Computed values

Cd2AsCl (space group P3m1), at 3 GPa; DFT-PBE; volume per atom: 26.2 Å^3/atom
InGaNAs (space group R3m); PBE+D3(BJ); N(E) within ~0.2 eV of EF: 0.102 states/eV per atom
Ba2ZrSi2O8 (space group P4bm), under biaxial strain of +3% in the (001) plane; DFT-PBE; conduction-band effective mass: 0.51 m₀
nickel disilicide (space group Fm-3m), -1.2% axial strain in the [001] direction; LAK; theoretical VBM–CBM gap: 0.00 eV
Ti2PtNiGe2 (space group P-4m2); DFT-r2SCAN; harmonic mean of the directional hole effective masses: 0.699 m₀
SnGe4SiN8 (space group Pm), -1.6% axial strain in the [100] direction; PBE+D3(BJ); conduction-band effective mass: 0.27 m₀
β-tin nitride (space group P6_3/m); MACE-MPA-0 (machine-learned potential); speed of sound (shear waves, polycrystal): 2.528 km s⁻¹; Debye temperature ΘD from the average sound velocity: 329.4 K
Ti2SiGe (space group Pmmm); DFT-PBE; longest Si bond length in the first coordination shell: 2.922 Å
WFe2Al (space group Fm-3m); DFT-r2SCAN (remark: not the ground state); formation enthalpy: -0.03 eV per atom
Mn2SSe (space group P4mm); DFT (LDA) (remark: doubtful); total magnetic moment per atom: 0.66 μ_B/atom
2H-silicon carbide, -1.5% axial strain in the [0001] direction; DFT-r2SCAN; lowest optical-branch frequency at the BZ center (negative for an imaginary mode): 271.0 1/cm
TaTiN2 (space group Imm2); DFT-r2SCAN (remark: doubtful: it includes the strain energy of another functional's geometry); formation enthalpy: -1.47 eV per atom
strontium nitride chloride (space group R-3m), (0001) in-plane biaxial strain of +2%, no out-of-plane cell relaxation; CHGNet 0.3.0+D3(BJ) (machine-learned potential) (remark: without LO-TO splitting); highest optical phonon frequency at Γ: 313 1/cm
La2YLuO6 (space group P3m1); DFT-PBE (remark: doubtful); harmonic mean of the directional hole effective masses: 1.218 m₀
SnGeSe2 (space group Pmc2_1), under biaxial strain of +1% in the (001) plane; rev-vdW-DF2; harmonic mean of the directional hole effective masses: 0.400 m₀; E(ε) − E(0): 1.177 meV atom⁻¹; average in-plane stress (σxx + σyy)/2 (tensile > 0): 0.783 GPa
NiFePBr, 2D sheet, uniaxial strain εyy = -1.6%, y in-plane and ⊥ shortest lattice vector; DFT-PBEsol (remark: without LO-TO splitting); highest optical phonon frequency at Γ: 443 1/cm
copper; TPSS (remark: doubtful); Fermi-surface average of vF: 11.04 10⁵ m/s
SiGe2P4 (space group P21/m); MACE-MPA-0 (machine-learned potential); volume per atom: 22.6 Å^3/atom
HfTaNi (space group Amm2); DFT-PBE; volume per atom: 17.0 Å^3/atom
Pb2ZrHfO6 (space group P4mm); revTPSS (remark: doubtful: it includes the strain energy of another functional's geometry); formation enthalpy: -2.56 eV per atom
alpha-cristobalite-like carbon dioxide (space group P4_12_12), under biaxial strain of -2.4% in the (001) plane; DFT-PBEsol; εzz (z normal to the (001) plane): 1.461 %
TbFe4Al8 (space group I4/mmm); DFT-PBE; volume per atom: 14.6 Å^3/atom
hcp aluminum, initial structure: hcp; PBE+D3(BJ)-ATM; N(E) within ~0.2 eV of EF: 0.419 states/eV per atom; Fermi-surface average of vF: 14.58 10⁵ m/s; VRH shear modulus G: 25.16 GPa; isotropic Young's modulus in the Voigt–Reuss–Hill (VRH) scheme: 68.54 GPa; single-crystal elastic constant C11: 128.7 GPa; single-crystal elastic constant C12: 62.80 GPa [expt.: Al (Fm-3m): shear modulus 26 GPa (typical value), Young's modulus 69 GPa (bulk)]
B8 iron(II) oxide; DFT (LDA); N(E) within ~0.2 eV of EF: 0.866 states/eV per atom; Fermi-surface average of vF: 1.771 10⁵ m/s; largest on-site spin moment: 3.203 μB [expt.: FeO (Fm-3m): ordered moment 4.03 μB (for Fe, for the composition Fe₀.₉₉O, at 8 K, by neutron diffraction, on a powder)]